At the PBE+D3 level, PbFCl-type SrFI shows a hole effective mass m_h* harmonically averaged over directions of 0.874 m_0.

At the DFT-PBE level, ordered AlSb0.5As0.25P0.25 [P-42m] shows a hole effective mass m_h* harmonically averaged over directions of 0.203 m_0, a G_Hill of 34.78 GPa, an E_Hill of 87.41 GPa, a highest phonon frequency at q = 0 for the cell used in the calculation of 366.1 1/cm and an Al4Sb3P–Al4As3P mixing energy (P-43m endmembers as reference) of 20.30 meV per atom.

At the MACE-MPA-0 (machine-learned potential) level, rock-salt BaO [Fm-3m] shows a polycrystalline longitudinal elastic wave velocity v_l of 4.335 km s⁻¹, a v_t (polycrystal) of 2.424 km s⁻¹ and a Debye temperature Θ_D from the average sound velocity of 287.4 K. Measurements on it find a longitudinal speed of sound of 4.489 km/s (rock salt, 280 K, adiabatic, Hill average of single-crystal constants, ultrasonic pulse), a transverse speed of sound of 2.436 km/s (rock salt, single crystal, 298 K, Hill average from single-crystal constants, ultrasonic pulse) and a Debye temperature of 291 K (NaCl type, from elastic constants).

At the DFT-r2SCAN level, Ta substituting for Hf in HfPtSi [Pnma] (1 in 8) shows a ΔE_sub of 1.25 eV.

At the SCAN level, rock-salt scandium arsenide [Fm-3m] shows a computed bandgap of 0.00 eV. As measured, ScAs (Fm-3m) has a band gap of 0 eV (metallic, no gap).

At the DFT-PBEsol level, the (001) surface of C3 Si2 [C2/m] (16.9 Å slab) shows a workfunction of 5.38 eV.

According to optB86b-vdW, the (001) surface of rock-salt cadmium oxide (4.8 Å slab) (remark: doubtful: it includes the strain energy of another functional's geometry) has a γ_surf of 0.87 J/m2. Experimentally, CdO (Fm-3m) has a mean surface energy of 0.5 J/m² (rough surface enthalpy from heat of dissolution of powder, heat of solution calorimetry).

According to TPSS, a neutral Be(As) center in ordered KBeAs0.5P0.5 [P-6m2] (24-atom supercell) (remark: doubtful) has a net spin magnetisation per cell of 0.930 Bohr magnetons and a maximum atom-resolved spin moment of 0.102 Bohr magnetons.

At the DFT-PBEsol level, the (11-20) surface of wurtzite cadmium telluride [P63mc] (11.5 Å slab) shows an E_vac − E_VBM of 5.35 eV. Measurements on CdTe (F-43m) find an ionisation energy of 5.8 eV.

At the PET-OMat-S (machine-learned potential) level, a neutral V(Pb) center (next to 2 Se and 4 Te) in ordered PbSe0.5Te0.5 [P-1] (24-atom supercell, elemental reference states) shows a defect formation energy of 1.71 eV.

At the MACE-MPA-0 (machine-learned potential) level, a Nb(Ta) center in C2 Ta1 V1 [R-3m] (1 of 7 replaced) shows a ΔE_sub of 0.29 eV.

According to DFT-PBEsol, the (10-10) surface of Al1 Sc2 [P63/mmc] (16.8 Å slab) has a density of states within about 0.2 eV of the Fermi energy of 1.087 states/eV per atom.

According to PBE+D3(BJ), ordered Li9Si2.5Ge1.5 [P3m1] (remark: doubtful: it includes the strain energy of another functional's geometry) has an E_f of -0.34 eV atom⁻¹.

At the rVV10 level, a neutral In(i) center in Ga1 In2 O6 Sc1 [R3] (40-atom supercell, elemental reference states) (remark: doubtful: it includes the strain energy of another functional's geometry) shows a defect formation energy of 7.25 eV.

According to PBE+D3, the (001) surface of ordered InP0.5As0.5 [P213] (11.1 Å slab) (remark: doubtful: it includes the strain energy of another functional's geometry) has a γ_surf of 0.62 J/m2.

At the DFT-r2SCAN level, a neutral O vacancy in spinel CoCr2O4 [Fd-3m] (28-atom cell) shows an avg. 1NN radial relaxation around the defect (+ outward, − inward) of -0.065 angstrom and a maximum displacement of a host atom from its unrelaxed position of 0.172 angstrom.

According to DFT-r2SCAN, a (101) film of SrFe2As2 (about 8 Å thick, with Bi for the outermost As) has a density of states within about 0.2 eV of the Fermi energy of 0.529 states/eV per atom, a spin polarization near the Fermi level of -5.66 % and a maximum atom-resolved spin moment of 2.748 Bohr magnetons.

At the DFT-PBE level, PdPtSTe [Pmm2] (remark: doubtful) shows a density of states within about 0.4 eV of the Fermi energy of 0.208 states/eV per atom.

According to DFT-HSE06, a Ge(P) center in Al4 N1 P3 [P-43m] (1 of 12 replaced) has a computed width of the largest electronic gap close to E_F of 0.572 eV, a computed highest occupied to lowest unoccupied eigenvalue gap of 0.572 eV and a maximum atom-resolved spin moment of 0.282 Bohr magnetons.

At the DFT-PBE level, an Y(Ca) center in Ca1 Cu5 [P6/mmm] (1 of 6 replaced) shows a density of states within about 0.4 eV of the Fermi energy of 0.404 states/eV per atom.

According to DFT-PBEsol, the (010) surface of Ni2GeSi [Pmc21] (11.3 Å film) has a density of states within about 0.2 eV of the Fermi energy of 0.484 states/eV per atom.

According to SevenNet-l3i5 (machine-learned potential), Cu2 Ge2 Sr1 [I4/mmm] has a volume per atom of 18.9 Å^3/atom.

According to HSE06@PBE, a neutral O(i) center in rock-salt cesium fluoride (32-atom supercell) has a computed width of the largest electronic gap close to E_F of 5.812 eV and a computed highest occupied to lowest unoccupied eigenvalue gap of 5.812 eV. Experiment gives undoped CsF (Fm-3m) a band gap of 10.0 eV.

At the DFT-PBE level, the (010) surface of C1 N2 Ta3 [Amm2] (9.2 Å slab) shows a ⟨d_NN⟩ of 2.055 angstrom, a film thickness t from the outermost nuclear positions of 8.254 angstrom and a shortest interatomic distance of 1.981 angstrom.

At the PET-MAD-S 1.6 (machine-learned potential) level, a Si(Al) center (site 2 of 4) in Al4 Ta1 Ti1 [Imma] (1 of 16 replaced) shows a ΔE_sub of 0.15 eV.

At the DFT-PBEsol level, the (10-10) surface of wurtzite zinc oxide [P63mc] (14.0 Å slab) shows a ⟨d_NN⟩ of 1.926 angstrom, a film thickness t from the outermost nuclear positions of 12.12 angstrom and a shortest interatomic distance of 1.841 angstrom.

At the DFT-PBEsol level, TiTaC [R3m] shows a single-crystal elastic constant C13 of 120.5 GPa, a single-crystal elastic constant C33 of 312.8 GPa, a single-crystal elastic constant C44 of 16.04 GPa and a VRH Poisson's ratio of 0.393.

At the DFT-PBE level, a neutral O vacancy (site 3 of 4) in MnZnO2 [P1] (32-atom cell) shows a net spin magnetisation per cell of 0.000 Bohr magnetons and a maximum atom-resolved spin moment of 3.789 Bohr magnetons.

According to DFT-PBE, a (11-20)-oriented slab of molybdenum mononitride (MoN) (t ≈ 9 Å, outermost Mo atoms replaced with W) has a density of states within about 0.2 eV of the Fermi energy of 0.648 states/eV per atom.

At the PBE+D3(BJ) level, a neutral In(S) center in ordered InSe0.5S0.5 [P-3m1] (32-atom supercell at -1.5% equibiaxial strain parallel to (0001), pure elements as reservoirs) shows a defect formation energy of 3.09 eV.

According to DFT-PBEsol, ordered Zn0.5Hg0.5S [P-4m2] has a volume per atom of 22.1 Å^3/atom.

At the MS2 level, the (010) surface of ordered Ga0.75Al0.25P0.5As0.5 [Cm] (4.0 Å slab) (remark: doubtful: it includes the strain energy of another functional's geometry) shows a γ_surf of 0.66 J/m2.